Computed values

Crystal & Symmetry & Case & Method & Remark & Result & experiment \\
\hline
orthorhombic ordered In0.875Ga0.125 & Cmmm, No. 65 & -0.75% [100] uniaxial strain & DFT (PBE) & doubtful & E_strained − E_unstrained 0.178 meV/atom & - \\
hexagonal ordered Si0.5Sn0.5 & P6_3mc, No. 186 & - & r2SCAN+rVV10 & - & relative energy vs. the Cm polymorph 40.08 meV/atom & - \\
tetragonal NiCoFe6 & P4/mmm, No. 123 & - & PET-OMat-S (machine-learned potential) & - & atomic volume 11.5 Å^3/atom & - \\
Sn2S3Se & - & sheet & PBE+SOC & doubtful & ionization potential 6.19 eV & - \\
monoclinic Pd3PtGe2Si2 & Pm, No. 6 & +2.25% shear, axes [010] and [001] & r2SCAN meta-GGA & - & avg. NN distance rNN 2.445 Å; minimum distance from Si to its nearest neighbors 2.406 Å; distance from silicon to the furthest atom in its first coordination sphere 2.950 Å & - \\
orthorhombic NiCoGeSi & Pmn2_1, No. 31 & - & SevenNet-0 (machine-learned potential) & - & formation energy -0.42 eV/atom & - \\
cubic MgCaGe & F-43m, No. 216 & ε_biax = -2% in the (111) plane & HSE06@PBE & - & calculated Eg 1.08 eV & - \\
half-Heusler PtScSb & - & - & rev-vdW-DF2 & - & elastic stiffness c44 61.90 GPa; ν_VRH 0.301; polycrystalline longitudinal sound velocity 4.512 km/s; polycrystalline transverse sound velocity 2.405 km/s; Debye temperature (elastic) 288.1 K & - \\
tetragonal Ru3NbTa2 & P4/mmm, No. 123 & +2.25% shear, axes [100] and [001] & PET-MAD-S 1.6 (machine-learned potential) & - & E_strained − E_unstrained 1.062 meV/atom; stress in shear 0.964 GPa & - \\
orthorhombic NbZrSiGe & Pmm2, No. 25 & - & PET-OMAD-S (machine-learned potential) & - & formation energy -0.50 eV/atom & - \\
monoclinic TaNb2TiC4 & P2/m, No. 10 & +1.2% [010] uniaxial strain & r2SCAN meta-GGA & - & distance from titanium to the furthest atom in its first coordination sphere 2.213 Å; average strain perpendicular to the loading direction -0.266 % & - \\
Ba2TiSnO6 & P4/mmm & - & BLYP & - & atomic volume 14.5 Å^3/atom & - \\
hexagonal ordered In0.5Ga0.5Se0.5Te0.5 & P-6m2, No. 187 & - & HSE06 hybrid DFT & - & calculated minimum vertical band gap 0.948 eV & - \\
rhombohedral RuLaSr2O6 & R-3, No. 148 & ε_biax = +3% in the (11-20) plane & PBE0@PBE & - & magnetic moment 0.30 μB per atom & - \\
monoclinic NbMnO2S2 & Pm, No. 6 & P = 8 GPa & DFT (PBEsol) & - & magnetic moment 0.47 μB per atom & - \\
monoclinic NbLaBa2O6 & C2/m, No. 12 & ε_biax = -3.6% in the (001) plane & PET-OMAD-S (machine-learned potential) & - & atomic volume 15.6 Å^3/atom & unstrained NbLaBa2O6 (C2/m): volume 16.10 Å³/atom (diffraction) \\